With DD-RSH-CAM+SOC, we obtain for AgIn₂Sc₃Se₈ [R3m, rhombohedral] a calculated band gap of 0.82 eV.

Calculations on SnTaTiSe₆ [P3m1, trigonal] with r2SCAN+D3(BJ) yield a density of 6.476 g cm⁻³, a nearest-neighbor distance averaged over all atoms of 2.614 Å, a unit cell dimension a of 3.625 Å, a lattice parameter c of 18.50 Å and a Ti-site bond length averaged over the 6 nearest neighbours of 2.567 Å.

In experiments on unstrained PdSe2 (orthorhombic puckered pentagonal layered, Pbca), the highest zone-centre phonon is 271.5 cm⁻¹ (300 K, Raman). With rVV10, we obtain for PdSe2 [P-3m1] (on the lattice of PdTe2) (remark: without LO-TO splitting) an ω_max(Γ) of 183 1/cm.

Calculations on Y₂La₃Ag [P4/mmm, tetragonal] with DFT (PBEsol) yield a V/N of 30.9 Å³/atom.

Calculations on GaIn₂Te₂Se [P-3m1, trigonal] (+3% biaxial strain in the (11-20) plane) with DFT (PBEsol) yield a ρ(300 K) of 35.3 uOhm cm.

With hybrid DFT (HSE06), we obtain for AlGaSb₂ [R3m, rhombohedral] (remark: doubtful: it includes the strain energy of another functional's geometry) an E_form of -0.26 eV/atom.

Calculations on AcCsSe₂ [P6₃/mmc, hexagonal] with DFT (PBEsol) yield a V/N of 37.3 Å³/atom.

With DD-r2SCANH+SOC, we obtain for SrGeF₆ [Fm-3m, cubic] (-1.2% biaxial strain in the (111) plane) a calculated band gap of 13.48 eV.